Q: What does PBE+D3(BJ) give for AuGaCl4 (gold gallium chloride) (C2/m) (pressure: 2 GPa)?
A: The average volume per atom is 22.2 Å3/atom.

Q: What does PBE give for CsRbClI (R3m) (cell parameters taken from CsKClI) (remark: without LO-TO splitting)?
A: The highest phonon wavenumber at q = 0 (without LO–TO splitting) is 112 1/cm.

Task: estimate the PET-MAD-S 1.6+D3(BJ) (machine-learned potential) result for InGa2Al2Sb5 (Cm).
Answer: bulk modulus B 50 GPa

Task: estimate the rigid-ion Morse (force field) result for Mg2ZnO3 (magnesium zinc oxide) (P-3m1) (+1% axial strain in the [0001] direction).
Answer: strain energy per atom 0.804 meV per atom and tension-positive uniaxial stress 2.766 GPa

Q: What does PBE give for half-Heusler YPdBi (F-43m) (+3% uniaxial strain along [110], other dimensions held)?
A: The strain energy per atom is 7.965 meV per atom and the tension-positive uniaxial stress is 3.591 GPa.

Q: What does LAK give for Al2NAs (P-4m2)?
A: The average volume per atom is 15.9 Å3/atom.

Q: What does LDA give for CaF2-type CoSi2?
A: The average volume per atom is 12.3 Å3/atom.
In the lab, CoSi2 (Fm-3m) shows a volume of 12.87 Å³/atom (diffraction).

Q: What does Stillinger-Weber (force field) give for CdHgZn2S4 (cadmium mercury zinc sulfide) (P3m1) ((0001) in-plane biaxial strain of -1%)?
A: The average volume per atom is 22.0 Å3/atom.

Q: What does r2SCAN give for MnGeS2 (C2/m) ((001) in-plane biaxial strain of -0.5%)?
A: The maximum site-projected spin moment is 4.357 μB.

Task: estimate the PBE result for HfMoN2 (hafnium molybdenum nitride) (P-3m1) ((10-10) in-plane biaxial strain of +1.6%).
Answer: average volume per atom 11.3 Å3/atom

Q: What does PET-MAD-S 1.6 (machine-learned potential) give for In3Ga2Al3N8 (indium gallium aluminum nitride) (P3m1)?
A: The average volume per atom is 12.5 Å3/atom.

Task: estimate the PBE result for SmMn2BSi (Cmcm).
Answer: average volume per atom 14.7 Å3/atom

Q: What does HSE06 give for LiAgCl2 (lithium silver chloride) (P4/mmm)?
A: The theoretical band-gap energy is 3.55 eV.

Task: estimate the SevenNet-l3i5 (machine-learned potential) result for NiAu2AgSn4 intermetallic (P2/m).
Answer: min. optical phonon freq. at Γ (imag. as negative) 13.73 1/cm

Q: What does PBEsol give for 2H-ScCuO2 (P63/mmc) ((10-10) in-plane biaxial strain of +1.2%)?
A: The strain energy per atom is 3.727 meV per atom and the average in-plane normal stress (+ tensile, − compressive) is 3.905 GPa.

Task: estimate the SevenNet-0 (machine-learned potential) result for CoIrRu2CuAl5 (Pm).
Answer: bulk modulus B 177 GPa

Task: estimate the PBEsol result for ZnSnN2 (zinc tin nitride) (R3m) (pressure: 9 GPa).
Answer: lattice parameter along the a axis 3.325 Å, unit-cell parameter c 16.03 Å, crystallographic density D_x 6.884 g/cc, average nearest-neighbor distance ⟨d_NN⟩ 2.001 Å, minimum first-shell distance around Zn 1.986 Å and maximum distance from Zn to its first-shell neighbors 2.034 Å

Q: What does PET-OMAD-S (machine-learned potential) give for PtNiSi2 (Pmn21)?
A: The average volume per atom is 13.4 Å3/atom.

Q: What does r2SCAN give for ScNbGe2Te2 (P4mm)?
A: The mean density of states in a window of roughly ±0.2 eV centred on E_F is 0.306 states/eV per atom.

Task: estimate the GW (G₀W₀@PBE) result for ScNbO4 (scandium niobium oxide) (P-4m2).
Answer: theoretical band-gap energy 3.05 eV
In the lab, ScNbO4 (monoclinic wolframite-type, P2/c) shows a band gap of 4.8 eV (powder, UV-vis diffuse reflectance).

Q: What does PBEsol give for cubic CaZrO3 (Pm-3m) (at 3 GPa)?
A: The lattice parameter along the a axis is 4.072 Å, the crystallographic density D_x is 4.411 g/cc, the average nearest-neighbor distance ⟨d_NN⟩ is 2.204 Å, the minimum first-shell distance around Ca is 2.879 Å, the maximum distance from Ca to its first-shell neighbors is 2.879 Å and the volume strain ε_V is -1.719 %.
Measurements on CaZrO3 (Pm-3m) at ambient pressure find a = 4.02 Å (diffraction). Measurements on CaZrO3 (perovskite type, Pnma) at ambient pressure find a density of 4.621 g/cm³ (X-ray cell volume).

Task: estimate the PBEsol result for In4PAsSb2 (P3m1) ((0001) in-plane biaxial strain of -1.5%).
Answer: strain energy per atom 5.289 meV per atom and average in-plane normal stress (+ tensile, − compressive) -1.650 GPa

Q: What does MACE-MPA-0 (machine-learned potential) give for Cs2SnGeI6 (P4/m)?
A: The formation energy is -1.04 eV/atom.

Task: estimate the HSE06@PBE result for LiNbO2 (P63/mmc).
Answer: theoretical direct gap E_g,dir 2.380 eV

Task: estimate the PBEsol result for Co2PtPd intermetallic (Pmmm) ((001) in-plane biaxial strain of +0.75%).
Answer: average volume per atom 12.9 Å3/atom

Q: What does PBEsol give for Ni2GeSi (P21/m)?
A: The mean density of states in a window of roughly ±0.2 eV centred on E_F is 0.314 states/eV per atom.

Task: estimate the PBE result for PtNi2 (I4/mmm) (+1.6% uniaxial strain along [110]).
Answer: average volume per atom 12.7 Å3/atom

Q: What does r2SCAN give for fluorite-type LaH2 (Fm-3m)?
A: The mean density of states in a window of roughly ±0.2 eV centred on E_F is 0.305 states/eV per atom, the average v_F is 5.327 10⁵ m/s, the G_VRH is 36.92 GPa, the Young's modulus E in the Hill approximation is 92.92 GPa, the stiffness matrix element C11 is 94.13 GPa and the stiffness matrix element C12 is 49.14 GPa.

Q: What does LDA give for Pb4SSeTe2 (C2/m) (-1.5% axial strain in the [100] direction) (remark: doubtful: the gap is so narrow that the bands may be inverted)?
A: The electron effective mass m* is 0.10 m0.

Task: estimate the r2SCAN result for CsCl-type YRh (remark: doubtful).
Answer: mean density of states in a window of roughly ±0.2 eV centred on E_F 0.494 states/eV per atom and average v_F 5.260 10⁵ m/s

Q: What does PBE give for B2 NiAl ((111) in-plane biaxial strain of -0.8%)?
A: The mean density of states in a window of roughly ±0.2 eV centred on E_F is 0.411 states/eV per atom, the average v_F is 7.332 10⁵ m/s, the strain energy per atom is 1.736 meV per atom and the average in-plane normal stress (+ tensile, − compressive) is -2.918 GPa.

Q: What does PBEsol give for Li6TeO6 (R-3)?
A: The electron effective mass m* is 0.74 m0.